We ran r2SCAN+SOC on Rh4Cu2In2BC (I4/mmm) (+6.75% shear, axes [110] and [001]) and found that its theoretical Eg is 0.00 eV.
When La2Cu2O5 (Pbam) (-1.6% biaxial strain in the (100) plane) is calculated with HSE06, the theoretical Eg is 0.00 eV.
We ran rVV10 on C10H14MgN4O8 (P-1) (+0.75% (001) biaxial strain) and found that its theoretical Eg is 3.11 eV.
We ran MS0 on Ba2AuAg3Ge4 (P-4m2) (under an applied pressure of 6 GPa) and found that its N(E) within ~0.2 eV of EF is 0.442 states/eV per atom.
We ran MACE-MPA-0 (machine-learned potential) on La2PdCuO6 (R-3) (remark: without LO-TO splitting) and found that its top zone-centre optical mode is 498 cm⁻¹.
We ran PBEsol on RaMnTeO6 (P312) and found that its Voigt-Reuss-Hill Poisson ratio ν_VRH is 0.313, its longitudinal acoustic velocity (polycrystalline average) is 5.037 km s⁻¹, its speed of sound (shear waves, polycrystal) is 2.630 km s⁻¹ and its Debye temperature ΘD from the average sound velocity is 355.1 K.
When C15 ScCo2 is calculated with HSE06 (remark: doubtful: the cell isn't fully relaxed), the net magnetization is 0.88 μ_B/atom.
When TiFe2In (P4/mmm) (up-up-down-down spin configuration) is calculated with TM, the net magnetization is 0.00 μ_B/atom.
We ran PBEsol on Mg6Si2NF (Fm-3m) (+1.6% biaxial strain in the (111) plane, other dimensions held) and found that its total energy per atom referenced to zero strain is 4.168 meV/atom and its average in-plane normal stress (+ tensile, − compressive) is 2.586 GPa.
When Ba3In2O6 (I4/mmm) (-1.5% axial strain in the [100] direction) is calculated with PBEsol, the electron band mass is 0.31 m0.
We ran PET-OMat-S (machine-learned potential) on SnGe5Si2 (Pmm2) and found that its atomic volume is 24.3 Å³/atom.
We ran PBEsol on Cs2NaLi2Br5 (P1) (-3% uniaxial strain along [100]) and found that its longest Cs–neighbour distance in the first coordination sphere is 3.653 Å and its average strain perpendicular to the loading direction is 0.996 %.
Measurements on unstrained SiO2 (rutile (stishovite), P42/mnm) find a highest zone-centre phonon of 967 cm⁻¹ (Raman scattering). When SiO2 (P21/c) (-3% biaxial strain in the (001) plane, other dimensions held) is calculated with PBEsol (remark: without LO-TO splitting), the top zone-centre optical mode is 1233 cm⁻¹.
When SrCd2YTe4 (P2/m) is calculated with r2SCAN+D3(BJ)-ATM+SOC, the theoretical Eg is 0.00 eV.
When Cs2CaCu2S4 (C2/m) is calculated with PBEsol, the formation energy from the elements is -0.99 eV/atom.
We ran r²SCAN on TaGe (Immm) and found that its lattice parameter a is 3.425 Å, its unit-cell edge length b is 5.157 Å, its cell length c is 7.876 Å, its density ρ is 12.11 g/cc and its average distance from each atom to its closest neighbor is 2.562 Å.
We ran PBEsol on InGaBi2 (Pmm2) (remark: without LO-TO splitting) and found that its top zone-centre optical mode is 126 cm⁻¹.
When ordered Cd0.375Hg0.625O (P1) (under an applied pressure of 6 GPa) is calculated with r2SCAN+D3(BJ), the longest Cd–neighbour distance in the first coordination sphere is 2.400 Å and the dilatation ΔV/V is -5.688 %.
We ran HSE06 on MnTiSb2 (P-3m1) and found that its theoretical Eg is 0.00 eV.
We ran PBEsol on LaCuAl (P-6m2) and found that its formation energy from the elements is -0.28 eV/atom.
When iron diboride (Pmmn) (lattice parameters set to RuB2 values) is calculated with vdW-DF-cx, the N(E) within ~0.2 eV of EF is 0.354 states/eV per atom.
We ran PBEsol on AuCu3Sn4 (P-3m1) and found that its N(E) within ~0.2 eV of EF is 0.324 states/eV per atom.
When Na2LiFeH6 (Fm-3m) is calculated with PBEsol, the N(E) within ~0.2 eV of EF is 0.679 states/eV per atom, the spin polarization around the Fermi energy is -100 %, the GH is 34.39 GPa, the VRH Young's modulus is 81.25 GPa, the C11 is 81.46 GPa and the C12 is 22.96 GPa.
When GaAlTe3 (Cmc2_1) is calculated with rev-vdW-DF2, the E_onset (α = 10 μm⁻¹) is 1.702 eV, the reflectance (589 nm) is 42.14 %, the n(589 nm) is 4.418, the extinction coefficient k at 589 nm is 1.091, the n(193 nm) is 1.077 and the extinction coefficient k at 193 nm is 2.421.
When TaSn (F-43m) is calculated with HSE06, the theoretical Eg is 0.00 eV.
We ran PBEsol on GaB4As3P2 (R3m) and found that its formation energy from the elements is -0.06 eV/atom.
We ran LDA on Mo2Re2S5TeSe2 (Pm) (+1% axial strain in the [100] direction) and found that its N(E) within ~0.4 eV of EF is 0.435 states/eV per atom.
We ran PBEsol on Na2CdPbO4 (P2/m) and found that its atomic volume is 13.2 Å³/atom.
We ran HSE06+D3 on C2H3P (Cmc2_1) and found that its density ρ is 1.119 g/cc, its average distance from each atom to its closest neighbor is 1.227 Å, its cell length c is 9.089 Å and its mean first-shell distance at the P site is 1.538 Å.
We ran DSH on C4H5N3O2 (P1) (+3% uniaxial strain along [100]) and found that its theoretical Eg is 5.09 eV.
We ran r²SCAN on LaZnGe (P6_3/mmc) (lattice parameters set to CaZnGe values) and found that its average distance from each atom to its closest neighbor is 2.709 Å and its mean distance between the lanthanum site and the 12 closest atoms is 3.210 Å.
When Fe13Ge3 (Pm-3m) (+1.5% axial strain in the [111] direction) is calculated with PET-OMat-S (machine-learned potential), the total energy per atom referenced to zero strain is 2.048 meV/atom and the uniaxial stress σ (positive in tension) is 3.601 GPa.